Lu$_{2}$Pt$_{2}$Al (Immm, no. 71) / hybrid DFT (HSE06) / volume: 20 Å³ per atom
hexagonal GaP / DFT-LDA / volume: 20 Å³ per atom [experiment: GaP (F-43m): volume = 20.24 Å³/atom (diffraction)]
scheelite-type ZrGeO$_{4}$, biaxial ε$_{∥}$ = -0.8%, (100) plane / DFT (PBEsol) / volume: 10 Å³ per atom [experiment: unstrained ZrGeO4 (I41/a): volume = 10.41 Å³/atom (diffraction)]
AlPTeSe3 (P1) / OFR2 / volume: 27 Å³ per atom
Ta$_{2}$AsP (Cm, no. 8) / BEEF-vdW / volume: 17 Å³ per atom
cubic antiperovskite Mn$_{3}$CuN / MACE-MPA-0 (machine-learned potential) (remark: not the ground state) / volume: 11 Å³ per atom
Mg2CdHgS3Se (Pm) / hybrid DFT (HSE06) / volume: 25 Å³ per atom
pyrochlore Sc$_{2}$Si$_{2}$O$_{7}$, at p = 4 GPa / PET-OMAD-S+D3(BJ) (machine-learned potential) / volume: 9 Å³ per atom [experiment: Sc2Si2O7 (C2/m) at ambient pressure: volume = 11.47 Å³/atom (diffraction)]
GePb$_{4}$C$_{4}$Sn (I$\bar{4}$, no. 82) / DFT (PBEsol) / volume: 20 Å³ per atom
cubic antiperovskite K$_{3}$OI / hybrid DFT (HSE06) / volume: 30 Å³ per atom [experiment: volume = 29.49 Å³/atom (diffraction)]
V$_{3}$Mo$_{2}$ (R$\bar{3}$m, no. 166), at p = 12 GPa / hybrid DFT (HSE06) / volume: 13 Å³ per atom
NaLaTe$_{2}$ (R$\bar{3}$m, no. 166) / rev-vdW-DF2 / volume: 34 Å³ per atom